Au₂BrI (space group P4̄2₁m, No. 113) (-0.5% uniaxial strain parallel to [110]) was studied in GW (G0W0@HSE06), where its theoretical VBM–CBM gap equals 2.53 eV.
Within r2SCAN+D3(BJ), vacancy-ordered double perovskite rubidium hexachlorostannate (-2% uniaxial strain parallel to [001]) is found to have a theoretical VBM–CBM gap of 2.94 eV. Experimentally, unstrained Rb2SnCl6 (Fm-3m) has an optical gap of 4.42 eV (powder, diffuse reflectance).